Li2W2O7 (P-1): theory against experiment

Highest zone-center phonon (calculated without LO-TO splitting): calculated: DFT (r2SCAN) 981 cm⁻¹; hybrid DFT (HSE06) 1010 cm⁻¹ | experiment: 966 cm⁻¹ (powder, Raman spectroscopy)
Volume: calculated: DFT (r2SCAN) 12.36 Å³/atom; optB88-vdW 12.42 Å³/atom; r2SCAN+rVV10 12.13 Å³/atom; PET-OMat-S (machine-learned potential) 13.05 Å³/atom; r2SCAN+U 12.36 Å³/atom; hybrid DFT (HSE06) 12.45 Å³/atom; DFT (PBEsol) 12.35 Å³/atom | experiment: 12.26 Å³/atom (diffraction)
Static dielectric constant: calculated: DFT (r2SCAN) 9.34; hybrid DFT (HSE06) 9.3 | experiment: 12.2 (polycrystal, 94.1% dense, microwave measurement at 9.8 GHz)
Band gap: calculated: hybrid DFT (HSE06) 5.13 eV; GW (G₀W₀@r2SCAN) 5.96 eV; HSE06@PBE 5.33 eV; r2SCAN+U 4.18 eV; r2SCAN+rVV10 4.02 eV; DFT-LDA 3.50 eV; DFT (PBEsol) 3.54 eV; DD-r2SCANH with spin-orbit coupling 6.48 eV; GLLB-SC 5.71 eV; optB88-vdW 3.55 eV; TASK 4.52 eV; DFT (r2SCAN) 4.06 eV | experiment: 4.03 eV (powder, UV-Vis diffuse reflectance)